| formula | symmetry | system | method | computed E_gap [eV] | experimental value |
|---|---|---|---|---|---|
| C₂H₁₈CdN₂O₁₂S₂ | P1̄, No. 2 | +1.6% isotropic strain within the (001) plane | HSE06+D3 | 6.62 | - |
| C8H6Se2 | P21/c | at 3 GPa | r2SCAN+D3(BJ) | 2.24 | - |
| orpiment (arsenic(III) sulfide) | P2₁/c, No. 14 | -3.6% strain along the [001] axis, no transverse cell relaxation | evGW0@r2SCAN | 2.70 | unstrained As2S3 (monoclinic alpha (orpiment), P21/c): band gap = 2.7 eV (optical absorption) |
| chalcopyrite zinc germanium arsenide | - | - | PBEsol0 | 1.47 | band gap = 1.15 eV |